HSE06 run on Sr4BiNTe (I4mm) finished: computed energy gap = 1.34 eV
HSE06 run on Ba4ZrTi3O12 (I4mm) finished: computed energy gap = 3.58 eV
HSE06 with spin-orbit coupling run on Ag2CdSiS4 (Pc) finished: computed energy gap = 2.56 eV [lab value: Ag2CdSiS4 (Pmn21): band gap = 2.56 eV (powder, diffuse reflectance)]
HSE06 run on 1T-titanium disulfide finished: computed energy gap = 0.62 eV [lab value: band gap = 0.3 eV (give or take 0.1, an indirect gap, at an unstated temperature, by angle-resolved photoemission, on a nearly stoichiometric sample)]
HSE06 run on LiSrYS3 (C2/m) finished: computed energy gap = 2.61 eV
r²SCAN run on Pr2RuIrSi2 (P-4m2) (remark: 4f levels left out) finished: computed energy gap = 0.00 eV
r²SCAN run on W3Al2C (P4132) finished: computed energy gap = 0.00 eV
HSE06 run on BaP3 (C2/m) finished: computed energy gap = 0.49 eV